When trigonal Zn3SeTe2 (P3m1, #156) (+2% (0001) biaxial strain, out-of-plane dimension fixed) is calculated with HSE06@PBE, the calculated band gap is 1.40 eV. When rhombohedral BaSrTi2O6 (R3m, #160) (biaxially strained by +1% in the (0001) plane) is calculated with r2SCANh, the calculated band gap is 3.40 eV. When Ba0.5Sr0.5TiO3 (alloy, Pm-3m) is measured, the optical gap is 3.96 eV (film). When orthorhombic PdTe2 (Pbca, #61) (under 1 GPa pressure) is calculated with GGA-PBEsol, the calculated band gap is 0.00 eV. When PdTe2 (P-3m1) at ambient pressure is measured, the band gap is 0 eV (a metal, no gap). We ran GGA-PBEsol on a nanosheet of GeBiGaTe4 and found that its calculated band gap is 0.00 eV. When tetragonal CdSnO2 (I4mm, #107) is calculated with HSE06, the calculated band gap is 1.56 eV. We ran LDA on LaBiAl2O6 (R32) and found that its calculated band gap is 2.31 eV. When hexagonal Ti2TaC2Si (P6_3mc, #186) is calculated with GGA-PBE, the calculated band gap is 0.00 eV. When cinnabar-type HgTe is calculated with r2SCAN+rVV10, the calculated band gap is 0.69 eV. Experimentally, HgTe (zincblende, F-43m) has a band gap of 0.0 eV (298 K, zero-gap, direct).